With HSE12, we obtain for LaSe$_{2}$ (lanthanum diselenide) in C2/m a calculated energy band gap of 2.27 eV. As measured, LaSe2 (P21/c) has a band gap of 1.06 eV (film, optical transmission). Calculations on Au2InGaO4 in Pmma with GGA-PBEsol yield a Hill shear modulus of 44.40 GPa, a Young's modulus E in the Hill approximation of 121.2 GPa, a Poisson's ratio (Voigt–Reuss–Hill average) of 0.365, an isotropic aggregate V$_{P}$ of 4.558 km/s, a polycrystalline shear wave velocity of 2.101 km/s and an elastic Debye temperature θ$_{D}$ of 297.7 K.